Computed values

Task: estimate the MACE-MPA-0 (machine-learned potential) result for CdMn₃Te₄ (P-3m1, trigonal) (pressurized to 6 GPa).
Answer: volume 21.2 Å³/atom

Task: estimate the rigid-ion Morse (force field) result for Al₂O₆SnSr (I-42m, tetragonal).
Answer: volume 10.4 Å³/atom

Task: estimate the rVV10 result for I₂NPbY (P-6m2, hexagonal).
Answer: volume 30.0 Å³/atom

Task: estimate the WC result for L12 Fe₃Ga (Pm-3m, cubic) (uniaxial strain ε = +1.5% along [001]).
Answer: net magnetic moment 1.71 μB/atom

Q: What does GGA-PBEsol give for ordered Ta₀.₅Nb₀.₅Co₂ (R-3m, rhombohedral) (under biaxial strain of +4.5% in the (0001) plane)?
A: The density of states within about 0.4 eV of the Fermi level is 1.555 states/eV per atom, the spin polarisation near the Fermi level is -13.14 %, the largest spin moment on one atom is 0.791 μB and the mean in-plane stress, positive in tension is 17.65 GPa.

Task: estimate the GGA-PBE result for Mg₃O₈Si₂Zn (R-3m, rhombohedral).
Answer: mean electron effective mass 0.35 m_e

Task: estimate the DFT-LDA result for Al₅GaP₅Sb (Cm, monoclinic).
Answer: theoretical smallest direct gap 0.798 eV

Task: estimate the rVV10 result for FeNi (P-6m2, hexagonal).
Answer: volume 11.4 Å³/atom
As measured, FeNi (P4/mmm) has a volume of 11.49 Å³/atom (diffraction).

Q: What does GGA-PBEsol give for RuSiTi (Pnma, orthorhombic)?
A: The density of states within about 0.4 eV of the Fermi level is 0.592 states/eV per atom.

Q: What does PBE+D3 give for AlGa₅N₆ (P3m1, trigonal) (under biaxial strain of -1.5% in the (0001) plane)?
A: The hole mass (harmonic mean over directions) is 0.535 m_e.

Q: What does DFT-LDA give for BiSe₄Ta (Cmmm, orthorhombic)?
A: The density of states within about 0.2 eV of the Fermi level is 0.231 states/eV per atom.

Task: estimate the MACE-MPA-0 (machine-learned potential) result for α-LiH2N (I-4).
Answer: formation energy -0.60 eV/atom
Experimentally, it has a formation enthalpy of -179.6 kJ/mol.

Task: estimate the MACE-MPA-0 (machine-learned potential) result for CCrTe (Pmn2₁, orthorhombic) (under biaxial strain of +2% in the (010) plane).
Answer: energy relative to the unstrained cell 4.180 meV/atom and mean in-plane stress, positive in tension 2.181 GPa

Q: What does r²SCAN give for a two-dimensional crystal of Br₂NiPd₅?
A: The net magnetic moment is 0.42 μB/atom.

Q: What does r2SCAN+rVV10 give for PtSe₂Te₂W (P2/m, monoclinic) (remark: doubtful: the average over energy may be far from the value at the Fermi level itself, and can even change the other way)?
A: The density of states within about 0.2 eV of the Fermi level is 0.560 states/eV per atom.

Task: estimate the GGA-PBE result for Cu₂Pt (P-3m1, trigonal).
Answer: density of states within about 0.2 eV of the Fermi level 0.346 states/eV per atom and mean Fermi velocity 8.457 10⁵ m/s

Q: What does DFT-LDA give for chalcopyrite LiInS2 (I-42d)?
A: The mean electron effective mass is 0.28 m_e.

Task: estimate the r²SCAN result for AsIn₄N₃ (Cm, monoclinic).
Answer: formation energy 0.01 eV/atom

Task: estimate the PET-MAD-S 1.6 (machine-learned potential) result for ReO3-type O₃W.
Answer: longitudinal speed of sound in a polycrystal 7.329 km/s, transverse speed of sound in a polycrystal 4.098 km/s and elastic Debye temperature 568.0 K
Measurements on O3W (phase not stated) find a Debye temperature of 380 K (1 to 55 K, calorimetric, heat capacity).

Task: estimate the PET-MAD-S 1.6+D3(BJ) (machine-learned potential) result for β-As₂Mg₃ (under biaxial strain of +1% in the (10-10) plane).
Answer: energy relative to the unstrained cell 1.232 meV/atom and mean in-plane stress, positive in tension 0.966 GPa

Q: What does PBE+U give for As₂CoMnV₂ (R3m, rhombohedral) (under biaxial strain of -4.5% in the (11-20) plane)?
A: The volume is 13.4 Å³/atom.

Q: What does GGA-PBEsol give for CrFeO₃ (R32, rhombohedral)?
A: The net magnetic moment is 0.00 μB/atom.

Task: estimate the MACE-MPA-0 (machine-learned potential) result for Nd2Li3Ag (R-3m).
Answer: formation energy -0.03 eV/atom

Task: estimate the r²SCAN result for α-Li₂O (under biaxial strain of +1% in the (111) plane).
Answer: theoretical band gap 5.65 eV
Measurements on unstrained Li2O (Fm-3m) find a band gap of 8.0 eV (single crystal).